formula; symmetry; case; theory; remark; result; experiment
Bi2 S1 Sb2 Te5; #8; -; r²SCAN+D3(BJ); -; "unit-cell edge length a 7.417 Å; b 4.280 Å; c-axis lattice parameter 20.42 Å"; -
anti-rutile Ti2N (100) surface; -; 12.4 Å thick layer; PET-MAD-S 1.6 (machine-learned potential); -; E_surf 3.0 J/m^2; -
Mg2CdZnO4; Pmm2; neutral Zn vacancy, 32-atom cell; r²SCAN+D3(BJ)-ATM; doubtful: the moment doesn't fit the electron count, so bands are partly filled on this k-mesh; "calculated largest energy gap near the Fermi level 2.346 eV; calculated energy separation between the highest filled and lowest empty states 0.000 eV"; -
B2 N1 P1 (11-20) surface; #160; 4.4 Å thick layer; LAK; -; workfunction 5.5 eV; -
Ba1 Cd2 P2; #164; -; PBE; -; "unit-cell edge length a 4.453 Å; c-axis lattice parameter 7.609 Å"; a = 4.402 Å (powder, Guinier X-ray diffraction)
B1 P1 S4 (100) surface; #82; 10.6 Å thick layer; LDA; -; calculated min. direct gap 2.245 eV; bulk B1 P1 S4 (alloy, Ibam): band gap 3.3 eV (UV-vis-NIR spectroscopy)
orthorhombic Ca2Si; -; Na-for-Ca substitution (NaCa) (4-fold site), 1/16 substitution; MACE-MPA-0 (machine-learned potential); -; substitution energy E_sub 0.9 eV; -
Ag1 Cu1 Ni4 Sn2; #166; Mn-for-Ni substitution (MnNi) (next to 3 Ag, 1 Cu, 6 Ni and 4 Sn), 25% Mn substitution; PBE+D2; -; "density of states within about 0.4 eV of the Fermi energy 0.631 states/eV per atom; spin polarisation in the vicinity of the Fermi level -21.83 %; total spin moment ms of the cell 3.788 μ_B; largest atomic spin magnetic moment 3.464 μ_B"; -
Sn2W2S4Te3Se; P3m1; -; rVV10; -; ΔHf -0.2 eV per atom; -
geversite (PtSb2); -; Bi-for-Sb substitution (BiSb), 6.25% Bi substitution; r²SCAN; -; density of states within about 0.4 eV of the Fermi energy 0.149 states/eV per atom; -
SiO2; -; (0001) film, about 7 Å thick; PBE+D3(BJ); -; EA 4.8 eV; -
Fe3 Mn2 Ni4 Pt3; #6; -; LDA; -; magnetization M 1.3 μ_B/atom; -
Ag1 Au1 Nb2 Sc2 (010) surface; #8; 9.1 Å thick layer; PBE; -; density of states within about 0.2 eV of the Fermi energy 0.935 states/eV per atom; -
Bi1 Sb1 Sn1 Te4; #160; freestanding sheet, thickness 1 layer; LDA; -; ionization energy 5.1 eV; -
Ge2 Si4 W3 (001) surface; #12; 13.7 Å thick layer; LDA; -; E_surf 2.3 J/m^2; -
Sn2S3Te; P3m1; neutral S vacancy (site 1 of 3), 24-atom cell; PBE+D3(BJ); -; density of states within about 0.4 eV of the Fermi energy 0.285 states/eV per atom; -
Ni1 Pt1 Si2 (100) surface; #31; 7.0 Å thick layer; WC; -; calculated energy band gap 0.0 eV; -
galena (PbS); #225; (110) surface, 4.2 Å thick layer; HSE06; -; ionization energy 5.3 eV; PbS (Fm-3m): ionisation energy 5 eV (photoemission threshold)
Cd2 Cl6 Hg1; #12; -; PET-OMat-S+D3(BJ) (machine-learned potential); without LO-TO splitting; maximum zone-center phonon frequency (no LO-TO splitting) 222 1/cm; -
1T-SnS2; -; freestanding sheet, 3 layers thick; PBE+D3(BJ); -; ionization energy 6.7 eV; SnS2 (P-3m1): ionisation energy 6.44 eV (single crystal, 300 K, slight surface contamination, possible band bending, XPS)
Heusler TiFe2Sn; -; -; PBE; -; calculated energy separation between the highest filled and lowest empty states 0.000 eV; -
In5AlSb6; Pmm2; Sn substituting for Sb (site 2 of 4), 1 in 12; PBEsol; -; "unit-cell edge length a 4.561 Å; b 13.59 Å; c-axis lattice parameter 6.502 Å; mean dopant–neighbour distance over the 4 closest atoms 2.726 Å; change in cell volume per atom -0.305 %"; -
Cu3 Li1; #221; -; PBEsol; -; "density 7.166 g/cm^3; mean distance to the closest neighbouring atom 2.530 Å; unit-cell edge length a 3.577 Å; average bond length from Li to its 12 closest atoms 2.530 Å; average bond length from Cu to its 12 closest atoms 2.530 Å"; -
In3GaSe3S; Cm; sheet, 2 layers; rev-vdW-DF2; -; electron effective mass 0.17 m₀; -